Simulation summary

formula	space group	case	functional	remark	result	experimental value
β-zinc pyrovanadate	-	shear strain of +1.8% between the [010] and [100] directions	optB88-vdW	doubtful: the cells may differ in a second way, such as a distortion that only some of them made, so their differences needn't come from the stated change	mean electron mass 1.47 m_e	-
C6H8O5	P2/c	-	HSE06+D3	-	volume 8 Å³/atom	volume = 8.54 Å³/atom (203 K, diffraction)
Co4PdCu	P-6	-	DFT-r2SCAN	-	net moment 1.3 μB/atom	-
FeCu	P4/mmm	-	EAM (force field)	-	shear modulus (Hill average) 34.11 GPa; Young's modulus (Hill average) 93.63 GPa; elastic constant C11 211.2 GPa; elastic constant C12 44.68 GPa; elastic constant C13 110.8 GPa; elastic constant C33 145.8 GPa	-
tetragonal magnesium fluoride	-	ε_biax = -2% in the (001) plane	DFT-PBEsol	-	calculated band gap 7.1 eV	unstrained MgF2 (P42/mnm): band gap = 12.4 eV (reflectance)
Sn2ZrSSe5	P3m1	-	LAK	-	mean electron mass 0.55 m_e	-
URhIn	P-62m	-	HSE12	-	calculated band gap 0.0 eV	-
Ag3Cl5	C2/m	-	PET-OMat-S (machine-learned potential)	doubtful: it relaxed to a cell whose proportions differ from the given one's by over 8%	lowest optical phonon at the zone centre (negative if imaginary) 35.00 cm⁻¹	-
Mg3STe2	Imm2	-	PET-OMat-S (machine-learned potential)	-	bulk modulus 40 GPa	-
KNi2IO6	R3	-	DFT-PBEsol	not the ground state	lowest optical phonon at the zone centre (negative if imaginary) 32.65 cm⁻¹	-
B4BiAsSb2	Amm2	-1.6% biaxial strain in the (001) plane	GW (G0W0 from HSE06)	-	calculated band gap 0.9 eV	-
C6H18AlCl3N2	Pnma	-	rVV10	-	volume 10 Å³/atom	volume = 10.38 Å³/atom (203 K, diffraction)
Hf2TaSe6	R-3	ε_biax = +1.6% in the (0001) plane	DFT (LDA)	-	density of states within about 0.2 eV of the Fermi level 0.463 states/eV per atom	-
GaAl3BP5	R3m	ε_biax = -1% in the (10-10) plane	PET-MAD-S 1.6 (machine-learned potential)	-	volume 18 Å³/atom	-
Mg4AuCu2Al	C2/m	-	MS-B86bl	-	calculated band gap 0.0 eV	-
Ga2AlN3	P3m1	ε_biax = -2% in the (0001) plane	GW (G0W0 from HSE06)	-	calculated band gap 4.5 eV	Ga2AlN3 (alloy, P63mc): band gap = 4.09 eV (film, photoluminescence peak)